He2NiFeF6 (space group P4/mmm) by r2SCAN+U => average volume per atom 11.0 A^3/atom
Rb$_2$NaP (space group P6$_3$/mmc) by r2SCAN+rVV10 => average volume per atom 33.0 A^3/atom
trechmannite AgAsS$_2$ by r2SCANh => average volume per atom 22.1 A^3/atom [experiment: volume 21.44 Å³/atom (diffraction)]
LaPI (space group C2/m) by r2SCAN+rVV10 => average volume per atom 33.9 A^3/atom
Si$_4$BiAs$_3$ (space group P-3m1) by r2SCAN+rVV10 => average volume per atom 24.7 A^3/atom
sodium hydrogen fluoride (NaHF$_2$) (space group Pnma), non-spin-polarized by GGA-PBE => average volume per atom 17.3 A^3/atom [experiment: NaHF2 (R-3m): volume 11.98 Å³/atom (diffraction)]
Co$_2$Ga$_2$Ge (space group P-3m1) by r2SCAN meta-GGA => average volume per atom 13.3 A^3/atom
Na$_2$MnIn (space group F-43m) by r2SCANh => average volume per atom 23.4 A^3/atom
LaIr4B4 (space group P42/n), no spin by GGA-PBE => average volume per atom 13.2 A^3/atom [experiment: LaIr4B4 (P42/n): volume 12.99 Å³/atom (diffraction)]
caesium tetraiodoaluminate (CsAlI$_4$) (space group Pnma) by r2SCAN+rVV10 => average volume per atom 46.3 A^3/atom
Mn5FeIr3Pt (space group I41md) by r2SCAN meta-GGA => average volume per atom 13.7 A^3/atom
KH$_4$IF$_4$ (space group Amm2) by r2SCAN meta-GGA => average volume per atom 17.5 A^3/atom